Computed values

r²SCAN run on ruthenium tantalum germanide (Ru₂TaGe) in C2/m, No. 12 finished: volume = 15 Å³ per atom
r²SCAN run on Sc2Al in P63/mmc finished: volume = 21 Å³ per atom
r2SCAN+U run on Li3MoF6 in P21/c finished: volume = 10 Å³ per atom
PBE0 run on CsRb₂(BH₄)₃ in Imm2, No. 44 finished: volume = 17 Å³ per atom
r2SCAN+rVV10 run on Zn(NH3)CN2 in Fdd2 finished: volume = 10 Å³ per atom
PBE run on barium yttrium indium telluride (BaYInTe₃) in Imm2, No. 44 finished: volume = 37 Å³ per atom
r²SCAN run on intermetallic CsAgBi₃ in I4mm, No. 107 finished: volume = 36 Å³ per atom
r²SCAN run on barium niobium oxide (BaNb₅O₈) in P4/m, No. 83 finished: volume = 13 Å³ per atom
r2SCAN+rVV10 run on silver cadmium tantalum sulfide (AgCdTaS₄) in I222, No. 23 finished: volume = 25 Å³ per atom
optB86b-vdW run on barium iridium phosphide (BaIr₂P₂) in I4/mmm, No. 139 finished: volume = 20 Å³ per atom [measured: volume 19.58 Å³/atom (diffraction)]
r²SCAN run on HgB₂Se₄ in I4̄, No. 82 finished: volume = 20 Å³ per atom
r²SCAN run on NiCr₂Se₂S₂ in C2/m, No. 12 finished: volume = 18 Å³ per atom
r²SCAN run on sodium barium tungsten oxide (Na₄Ba₅W₇O₂₈) in P2, No. 3 finished: volume = 17 Å³ per atom
r2SCAN+rVV10 run on mercury aluminum sulfide (HgAlS₂) in Amm2, No. 38 finished: volume = 24 Å³ per atom
r²SCAN run on heazlewoodite-type Ni₃Se₂ finished: volume = 15 Å³ per atom [measured: volume 15.22 Å³/atom (diffraction)]
r2SCAN+rVV10 run on lithium titanium chloride (Li₂TiCl₆) in P3̄1m, No. 162 finished: volume = 20 Å³ per atom
r²SCAN run on scandium rhodium germanide (ScRh₃Ge₂) in P6/mmm, No. 191 finished: volume = 16 Å³ per atom
r2SCAN+rVV10 run on cesium cerium chloride (Cs₂CeCl₆) in Fm3̄m, No. 225 finished: volume = 32 Å³ per atom [measured: Cs2CeCl6 (P-3m1): volume 32.48 Å³/atom (diffraction)]
r²SCAN run on Y₂H₃O in P4̄m2, No. 115 finished: volume = 12 Å³ per atom
r²SCAN run on LiSnN in R-3m finished: volume = 15 Å³ per atom
r²SCAN run on LiScH2O in P-6m2 finished: volume = 9 Å³ per atom
r²SCAN run on niobium copper germanide (Nb₄CuGe₃) in I4/mcm, No. 140 finished: volume = 16 Å³ per atom
r²SCAN run on intermetallic KAu₂Sn₂ in P4/nmm, No. 129 finished: volume = 26 Å³ per atom
r²SCAN run on lithium indium selenide (LiInSe₂) in R3̄m, No. 166 finished: volume = 22 Å³ per atom
r²SCAN run on V3CrP4 in P-6m2 finished: volume = 13 Å³ per atom
r2SCAN+rVV10 run on Tl₂(OH)Br in P2₁/m, No. 11 finished: volume = 22 Å³ per atom
r²SCAN run on titanium nitride (Ti₃N) in P6₃22, No. 182 finished: volume = 14 Å³ per atom
r2SCAN+rVV10 run on Cs4BaI6 in C2/m finished: volume = 58 Å³ per atom
r²SCAN run on sodium scandium fluoride (NaScF₄) in I4₁/a, No. 88 finished: volume = 12 Å³ per atom [measured: NaScF4 (P31): volume 12.50 Å³/atom (293 K, diffraction)]
r²SCAN run on intermetallic NaMg₂Pd₂Pt in P3̄m1, No. 164 finished: volume = 16 Å³ per atom
PBE run on intermetallic Li₂PdPt in P6̄m2, No. 187 finished: volume = 14 Å³ per atom
r²SCAN run on AgCuS in Cmcm finished: volume = 18 Å³ per atom [measured: volume 18.00 Å³/atom (diffraction)]